formula; space group; case; lab value; functional; remark; result
Ga2AlP3; #9; -; -; DFT-PBEsol; -; relative energy vs. Imm2 ordering -0.033 meV atom⁻¹
GeHfO3; #221; -; -; MACE-MPA-0 (machine-learned potential); -; mean atomic volume 13.8 Å3/atom
W3MoSe2Te6; Pm; -; -; DFT (r2SCAN); doubtful: it includes the strain energy of another functional's geometry; formation energy per atom -0.24 eV atom⁻¹
TiBrCl; #129; -; -; SCAN; doubtful: it includes the strain energy of another functional's geometry; formation energy per atom -1.43 eV atom⁻¹
SnGe4Se5; Cm; -; -; TPSS; doubtful: it includes the strain energy of another functional's geometry; formation energy per atom -0.29 eV atom⁻¹
CrSe2; -; two-dimensional crystal; -; revPBE; -; "electronic DOS in a window of about ±0.2 eV centered on the Fermi energy 0.762 states/eV per atom; spin polarization around the Fermi energy 83.51 %; largest local magnetic moment (spin contribution) 2.443 Bohr magnetons"
NiAl2; I4/mmm; +0.5% biaxial strain in the (001) plane; -; DFT-PBEsol; -; strain along the (001) plane normal -0.528 %
HfZr2TiSe8; #10; -; -; r2SCAN+D3(BJ); -; mean atomic volume 24.5 Å3/atom
ordered NaCl0.5Br0.5; #166; +1% biaxial strain parallel to (10-10); -; PBE0@PBE; -; computed min. direct gap 6.006 eV
Pt3LiPd; #11; -; -; DFT (LDA); -; electronic DOS in a window of about ±0.4 eV centered on the Fermi energy 0.856 states/eV per atom
ordered AlP0.8As0.2; #44; -3% axial strain in the [100] direction; -; PBE+D3(BJ); -; computed min. direct gap 1.201 eV
GeSiO4; Cmmm; -; -; PBE0@PBE; -; computed min. direct gap 5.811 eV
L10 NiZn; -; -0.5% axial strain in the [110] direction; -; DFT-PBE; without LO-TO splitting; maximum zone-center phonon frequency (no LO-TO splitting) 250 1/cm
Ta3NiGa2B; Fd-3m; -; -; DFT-PBE; -; mean atomic volume 14.4 Å3/atom
LiPdIn2; Fm-3m; -; -; MACE-MPA-0 (machine-learned potential); -; lowest ω_opt(Γ) (< 0 if imaginary) 101.9 1/cm
LiAuS2; #58; -; -; WC; -; computed min. direct gap 1.338 eV
ZrMoMnOs; I-4m2; -; -; DFT (r2SCAN); doubtful: it includes the strain energy of another functional's geometry; formation energy per atom -0.04 eV atom⁻¹
orthorhombic MoGe2; -; +2% axial strain in the [001] direction; -; DFT-PBE; -; "electronic DOS in a window of about ±0.4 eV centered on the Fermi energy 0.165 states/eV per atom; E_strain 5.453 meV atom⁻¹; uniaxial stress (tension positive) 5.418 GPa"
PbMoO3; Pm-3m; at 20 GPa; -; WC; -; electronic DOS in a window of about ±0.2 eV centered on the Fermi energy 0.357 states/eV per atom
Co7Ge2Si2; P3m1; -; -; DFT (LDA); -; "length of lattice vector a 3.824 Å; c-axis lattice parameter 9.637 Å; D_calc 8.355 g/cm³; mean distance to the closest neighbouring atom 2.261 Å"
Rb2CuSbCl6; #164; 3 GPa; -; DFT-PBEsol; -; mean atomic volume 24.1 Å3/atom
GeBiInTe4; -; two-dimensional crystal, strained +1% along both in-plane axes; -; DFT (LDA); doubtful; hole effective mass mh* harmonically averaged over directions 0.331 m0
3R-NbS2; -; -; NbS2 (P63/mmc): band gap 0 eV (a metal, no gap); MS2; -; computed bandgap 0.00 eV
λ-Ta2O5; Pbam; at 10 GPa; -; MACE-MPA-0 (machine-learned potential); -; H − H(I4/mmm) -469.9 meV atom⁻¹